Computed values

PBEsol predicts that Hf₂MoTiO₈ in C222 has a net magnetization of 0.14 μB/atom.
TPSS predicts that double perovskite Ba₂CoWO₆ has a net magnetization of 0.30 μB/atom. Experiment gives it a saturation moment per atom of 0.21 μB (in a saturating field, 1.6 K, pulsed-field magnetization).
PBEsol predicts that Co₉ZnGa₂ in P4/mmm (same cell size and shape as Cu₉ZnGa₂) has a net magnetization of 1.08 μB/atom.
revTPSS gives Ta₂CrFe in P4₂/mmc a net magnetization of 0.05 μB/atom.
r2SCAN predicts that Mn4FePtNi4 in P4mm (+1.6% biaxial strain in the (001) plane, other dimensions held) has a net magnetization of 2.19 μB/atom.
PBEsol gives VFeCoGa in P4/nmm a net magnetization of 0.24 μB/atom.
PBEsol predicts that Ce₂Ir₃PdSi₄ in P4̄m2 (under an applied pressure of 10 GPa) (remark: doubtful) has a net magnetization of 0.00 μB/atom.
rVV10+U predicts that triuranium octoxide in P6̄2m has a net magnetization of 0.24 μB/atom.
TASK gives Cd₃MnS₃Se in Amm2 (biaxially strained by +2% in the (001) plane) a net magnetization of 0.62 μB/atom.
HSE06 predicts that GdSH in P4/nmm (under an applied pressure of 6 GPa) has a net magnetization of 2.34 μB/atom.
r²SCAN-L predicts that Cr₂HfVN₄ in R3m (remark: doubtful) has a net magnetization of 0.45 μB/atom.
MS1 predicts that CrFe5Al2 in I4/mmm has a net magnetization of 0.55 μB/atom.
HSE06 predicts that Co₂FeSi in Fm3̄m (+5.4% [001]/[110] shear strain) has a net magnetization of 1.50 μB/atom. In the lab, unstrained Co2FeSi (L2_1 Heusler, Fm-3m) shows a saturation moment per atom of 1.492 μB (5 K, SQUID magnetometry).
PBEsol+SOC gives BaMn₂Al₂ in I4/mmm a net magnetization of 0.00 μB/atom.
N12 gives CoCu3Al4 in P4/mmm a net magnetization of 0.05 μB/atom.
r2SCAN gives Mo₃Co₃Pt₂ in Pmm2 a net magnetization of 0.69 μB/atom.
PBEsol gives orthorhombic MnCoSi (uniaxial strain ∥ [010]: -2%) a net magnetization of 1.06 μB/atom.
PBEsol gives Mn₂Fe₅Co₃ in P2/m (remark: doubtful) a net magnetization of 0.62 μB/atom.
PBEsol gives AgNi2AsO6 in R3 (spins ferromagnetic) a net magnetization of 0.20 μB/atom.
TASK gives NaBaVF₆ in P312 (biaxially strained by -0.5% in the (0001) plane) a net magnetization of 0.22 μB/atom.
MS1 predicts that SrFeBi₂O₆ in R3 (uniaxial strain ∥ [0001]: +1%) has a net magnetization of 0.40 μB/atom.
HISS predicts that USbBi in P4/nmm (biaxially strained by +1.2% in the (001) plane) has a net magnetization of 0.00 μB/atom.
r2SCAN gives HfCrNb₂C₄ in C2/m a net magnetization of 0.28 μB/atom.
vdW-DF predicts that TiCo in Pm3̄m (remark: doubtful) has a net magnetization of 0.38 μB/atom.